Computed values

GGA-PBEsol run on CdCsAs₃O₆ (space group R3) finished: bulk modulus B = 26 GPa
HSE06+D3(BJ) run on H₅AsCl₂ (space group Imm2) finished: formation enthalpy = -0.2 eV/atom
CHGNet 0.3.0 (machine-learned potential) run on Hf₅N₄ (space group I4/m), under biaxial strain of -1.2% in the (110) plane finished: elastic strain energy = 3.856 meV/atom, half-trace of the in-plane stress tensor (compression negative) = -3.846 GPa
GGA-PBEsol run on Cu₉CrSc₂ (space group P4/mmm) finished: atomic volume = 13 Å³ per atom
HSE12s run on Cu₄Pd₅ (space group I4/mmm), under biaxial strain of +2% in the (100) plane finished: density of electronic states g(E) within roughly 0.2 eV on either side of the Fermi level = 0.301 states/eV per atom, elastic strain energy = 7.391 meV/atom, half-trace of the in-plane stress tensor (compression negative) = 4.194 GPa
BEEF-vdW run on CoScF₆ (space group R3̄) finished: spin polarization near EF = -100 %, maximum spin magnetic moment on a single atom = 3.133 Bohr magnetons
HSE06 run on CoIrMo₄Si₂ (space group P4̄m2) finished: density of electronic states g(E) within roughly 0.2 eV on either side of the Fermi level = 0.287 states/eV per atom, spin polarization near EF = 72.77 %, maximum spin magnetic moment on a single atom = 1.803 Bohr magnetons
GGA-PBEsol run on Cu₂NiIr (space group C2/m) finished: density of electronic states g(E) within roughly 0.2 eV on either side of the Fermi level = 1.005 states/eV per atom, mean carrier speed at the Fermi energy = 2.788 10⁵ m/s, G_Hill = 87.25 GPa, Young's modulus (Voigt–Reuss–Hill average) = 232.8 GPa, Poisson's ratio (Hill) = 0.334, longitudinal sound velocity vl (polycrystalline) = 5.150 km/s
PET-MAD-S 1.6 (machine-learned potential) run on Ga₂In₃N₂Sb₃ (space group C2) finished: G_Hill = 33.10 GPa, Young's modulus (Voigt–Reuss–Hill average) = 85.51 GPa, Poisson's ratio (Hill) = 0.292, longitudinal sound velocity vl (polycrystalline) = 4.246 km/s, transverse wave speed cT in a polycrystalline solid = 2.303 km/s, θD^el = 267.7 K
GLLB-SC run on InScY₂Na₄S₈ (space group C2/m), under biaxial strain of +1% in the (100) plane finished: theoretical direct band gap = 2.685 eV
rigid-ion Morse (force field) run on orthorhombic ZrCaO₃ (space group Pnma), under biaxial strain of +1.6% in the (010) plane finished: atomic volume = 13 Å³ per atom; vs measured: unstrained ZrCaO3 (Pnma): volume 12.87 Å³/atom (diffraction)
PET-OMat-S (machine-learned potential) run on Sc4AgZn2In (space group R-3m) finished: elastic modulus C44 = 28.32 GPa, Poisson's ratio (Hill) = 0.308, longitudinal sound velocity vl (polycrystalline) = 4.579 km/s, transverse wave speed cT in a polycrystalline solid = 2.414 km/s, θD^el = 294.6 K
GGA-PBEsol run on Mo2Ni (space group I4/mcm), +1.6% biaxial strain in the (001) plane, other dimensions held finished: theoretical energy band gap = 0.0 eV
SOGGA run on Pt₆Pd (space group C2/m) finished: density of electronic states g(E) within roughly 0.2 eV on either side of the Fermi level = 1.856 states/eV per atom
SCAN+rVV10 run on MnPdSeS3 (space group Cm), +0.8% uniaxial strain along [010] finished: total magnetic moment per atom = 0.5 μ_B/atom
MACE-MPA-0 (machine-learned potential) run on Pt₃Cr (space group P6₃/mmc) finished: lowest zone-center optical phonon frequency (negative if imaginary) = 53.68 cm-1
GGA-PBEsol run on BiCaBaBr (space group R3̄m), using the BaCaSbBr cell parameters finished: bulk modulus B = 33 GPa
GGA-PBEsol run on CuSrSeF (space group P4/nmm) (remark: doubtful) finished: orientationally averaged electronic relative permittivity εr,∞ = 6.160, directionally averaged long-wavelength refractive index = 2.482
HLE17 run on GeSnC (space group I4̄m2) finished: density of electronic states g(E) within roughly 0.2 eV on either side of the Fermi level = 0.286 states/eV per atom
WC run on BiLu₂O₂ (space group I4/mmm), at 16 gigapascals finished: density of electronic states g(E) within roughly 0.2 eV on either side of the Fermi level = 0.105 states/eV per atom
LDA run on InCl₃, sheet finished: E_vac − E_VBM = 8.2 eV
PET-MAD-S 1.6 (machine-learned potential) run on Pt₂HfSe₅Te (space group Cm) (remark: doubtful: it includes the strain energy of another functional's geometry) finished: formation enthalpy = -0.7 eV/atom
LDA run on inverse Heusler Mn2CoSi (space group F-43m) finished: density of electronic states g(E) within roughly 0.2 eV on either side of the Fermi level = 0.809 states/eV per atom, mean carrier speed at the Fermi energy = 1.362 10⁵ m/s, spin polarization near EF = 93.86 %, maximum spin magnetic moment on a single atom = 2.459 Bohr magnetons
r²SCAN run on Zn₃Hg₂S₄Te (space group R3m) finished: optical reflectivity at a wavelength of 589 nm = 23.71 %, refractive index at 589 nm = 2.830, absorption index k at 589 nm = 0.409, refractive index at 193 nm = 2.103, absorption index k at 193 nm = 1.956